Computed values

formula & space group & case & measured & method & remark & result \\
\hline
HfSi2Ta2 & P4/mbm & - & - & DFT-r2SCAN & - & DOS within ~0.2 eV of E_F 0.189 states/eV per atom \\
AgO7S2Ta & Cmcm & -1.6% biaxial strain in the (100) plane & - & PET-OMat-S+D3(BJ) (machine-learned potential) & - & volume 13.8 Å^3/atom \\
Br6CdNi2 & P-31m & - & - & r²SCAN+rVV10 & - & net spin moment 0.44 Bohr magnetons per atom \\
SnGe3Se2Te2 & Pm & - & - & rev-vdW-DF2 & - & volume 26.7 Å^3/atom \\
AsBi2Se2 & C2/m & at 4 GPa & - & r²SCAN+D3(BJ) & - & largest Bi–ligand distance in the first coordination shell 3.025 angstrom; ΔV/V_0 -8.290 % \\
Al6CuRu2 & C2/c & -0.5% uniaxial strain along [010] & - & DFT-PBEsol & - & DOS within ~0.4 eV of E_F 0.472 states/eV per atom; total energy per atom referenced to zero strain 0.115 meV atom⁻¹; axial stress under uniaxial loading (tensile positive) -0.468 GPa \\
Ca4Ni4Si3Ge & R3 & +3% biaxial strain in the (0001) plane & - & DFT-HSE06 & - & calculated E_gap 0.00 eV \\
NiAs-type IrSn & - & -1.5% biaxial strain in the (11-20) plane & unstrained IrSn (P63/mmc): volume = 19.05 Å³/atom (diffraction) & BEEF-vdW & - & volume 20.0 Å^3/atom \\
CaK2I4 & C2/m & on the lattice of CaTl2I4 & - & HSEsol & - & calculated minimum direct energy gap 4.554 eV \\
AuPdSn & F-43m & - & - & DFT-PBEsol & doubtful: two programs disagree under PBEsol & optical reflectivity at a wavelength of 589 nm 64.32 %; n(589 nm) 1.181; n(193 nm) 1.123 \\
NiCdF6 & R-3 & +2% uniaxial strain along [0001] & - & DFT-PBEsol & - & reciprocal of the direction-averaged inverse hole effective mass 4.147 m0; total energy per atom referenced to zero strain 0.699 meV atom⁻¹; axial stress under uniaxial loading (tensile positive) 0.980 GPa \\
HfO6ScTa & P-31c & - & - & DFT-PBEsol & - & static dielectric constant 33.4 \\
perovskite O3ScV & - & - & - & r²SCAN+D3(BJ)-ATM & - & net spin moment 0.40 Bohr magnetons per atom \\
As2GeZn & R3m & - & - & M11-L & - & DOS within ~0.2 eV of E_F 0.127 states/eV per atom \\
PbGe4SiN8 & I-4 & -1.6% uniaxial strain along [001] & - & DFT-HSE06 & - & calculated E_gap 2.77 eV \\
Zr8Pt & I4/mmm & - & - & PET-MAD-S 1.6 (machine-learned potential) & - & volume 21.9 Å^3/atom \\
In3IrScSn2Y2 & Amm2 & - & - & SevenNet-0 (machine-learned potential) & doubtful: it relaxed to a cell whose proportions differ from the given one's by over 8% & formation energy -0.61 eV/atom \\
Zn6MnO8 & Fm-3m & - & - & DFT-r2SCAN & - & reciprocal of the direction-averaged inverse hole effective mass 0.868 m0; maximum local spin moment 2.888 μ_B \\
FeLa3O6 & Cmc21 & spins ferromagnetic & - & optB88-vdW & doubtful: it includes the strain energy of another functional's geometry & formation energy -3.27 eV/atom \\
Ag3Ba3Cd2GaGe6 & F222 & - & - & MS2 & - & DOS within ~0.4 eV of E_F 0.280 states/eV per atom \\
MnIrCoPb & F-43m & - & - & RPA@PBEsol & doubtful: it includes the strain energy of another functional's geometry & formation energy 0.09 eV/atom \\
Sr5Se2S2Te & Immm & - & - & DFT-HSE06 & - & volume 30.9 Å^3/atom \\
Co7Mo & P-6m2 & - & - & DFT-PBEsol & - & formation energy 0.02 eV/atom \\
CaGaLaSi & Amm2 & - & - & DFT (LDA) & doubtful: it includes the strain energy of another functional's geometry & formation energy -0.62 eV/atom \\
ordered Sn0.5Si6.5Pb & P-42m & - & - & MACE-MPA-0 (machine-learned potential) & - & C44 34.52 GPa; Voigt-Reuss-Hill Poisson ratio ν_VRH 0.309; longitudinal sound velocity v_l (polycrystalline) 5.212 km/s; transverse sound velocity v_t of the polycrystalline aggregate 2.738 km/s; θ_D from elastic constants 318.1 K \\
Au9CuLi2 & Cmmm & - & - & DFT-HSE06 & doubtful: it includes the strain energy of another functional's geometry & formation energy -0.19 eV/atom \\
HfCu2Zn & P4/mmm & - & - & DFT-r2SCAN & - & calculated E_gap 0.00 eV \\
AsAuNa2S4 & Pmn21 & - & - & DFT-HSE06 & - & calculated minimum direct energy gap 1.985 eV \\
CoNi3Ru6 & P4mm & -3.6% biaxial strain in the (001) plane & - & DFT-r2SCAN & doubtful & maximum local spin moment 1.585 μ_B \\
AgHfMgZr & P4mm & - & - & revTPSS & - & optical reflectivity at a wavelength of 589 nm 60.81 %; n(589 nm) 2.824; imaginary refractive index (589 nm) 3.768; n(193 nm) 1.190; imaginary refractive index (193 nm) 1.919 \\
HfZr2Mg3 & I4/mmm & -1% biaxial strain in the (110) plane & - & PET-OMAD-S (machine-learned potential) & - & total energy per atom referenced to zero strain 0.549 meV atom⁻¹; average in-plane normal stress (+ tensile, − compressive) -0.391 GPa \\
AsRh4Sb3Ti4 & P-43m & - & - & LAK & - & electron effective mass m* 0.68 m0 \\